First-principles data

- β-Ge3N4 [P63/m]: r2SCAN shifted to the HSE06 gap static refractive index n(0) 2.09, optical permittivity ε_opt 4.35, index of refraction at 589 nm 2.13, birefringence in the long-wavelength limit 0.026, Δn(589 nm) 0.026, reciprocal dispersive power 35 [experiment: Ge3N4 (Fd-3m): refractive index 2.4 (Brillouin scattering combined with laser ultrasonics)]
- Bi2Ti2O7 [Fd-3m]: r2SCAN shifted to the HSE06 gap static refractive index n(0) 2.58, optical permittivity ε_opt 6.63, index of refraction at 589 nm 2.72, reciprocal dispersive power 14, energy at which direct absorption first reaches 1 per micrometre 3.93 eV, calculated excess of the optical onset over the energy gap 0.02 eV
- La₁₃Gd₃O₂₄ [C2]: r2SCAN Nv at 300 K 4.8e+20 per cm³, E(VB) − E(VB−1) in the spin channel of the valence-band maximum 0.00 eV, energy separation between the spin-up and spin-down valence-band maxima 0.02 eV
- Sr₃Ta₂MoO₉ [P3̄m1]: r2SCAN+U modulus of the Mo atomic spin moment with SO coupling 1.51 Bohr magnetons, net spin magnetisation including spin-orbit coupling 2.02 μB per formula unit
- La₆N₅F [C2/m]: r2SCAN interband imaginary permittivity ε″ at 0.5 eV 8.7, interband imaginary permittivity ε″ at 0.75 eV 2.6, interband imaginary permittivity ε″ at 1 eV 1.3, interband imaginary permittivity ε″ at 1.25 eV 0.84, interband imaginary permittivity ε″ at 1.5 eV 0.54, interband imaginary permittivity ε″ at 2 eV 0.61
- VCoNiPt [Pmmm]: r2SCAN N(EF) including spin-orbit coupling 0.74 per eV per atom, spin-orbit-corrected cohesive energy E_coh 5.03 eV per atom
- K₃Pr₂AcO₆ [C2/m]: r2SCAN electron effective mass for density of states calculations 1.4 m_0, effective conduction band density of states (300 K) 4.1e+19 per cm³, energy difference between the first and second conduction bands 0.58 eV, valence-band hole effective mass 3.7 m_0, DOS effective mass m*_DOS (holes) 5.8 m_0, Nv at 300 K 3.5e+20 per cm³
- MgTi4O8 [P1]: r2SCAN+U effective hole mass parallel to b 1.7 m_0, hole effective mass at 14° from [101̄] 18 m_0